Computed values

[r2SCAN] orthorhombic ScTiAg2 intermetallic (Pmma) (remark: doubtful: it includes the strain energy of another functional's geometry): formation energy per atom = -0.1 eV/atom
[r2SCAN+D3(BJ)-ATM] 2H-CuGaO2 (P63/mmc): calculated Eg (direct) = 2.231 eV [observed: CuGaO2 (Pna21): optical gap = 1.47 eV (at an unstated temperature, by diffuse reflectance, on a powder)]
[HSE06] orthorhombic Ga5P2As3 (Imm2): calculated bandgap energy = 1.9 eV [observed: GaAs0.6P0.4 (alloy, F-43m): band gap = 1.91 eV (300 K)]
[r2SCAN] monoclinic ZnMnSr2O2S2 (Cm): net spin moment = 0.0 Bohr magnetons per atom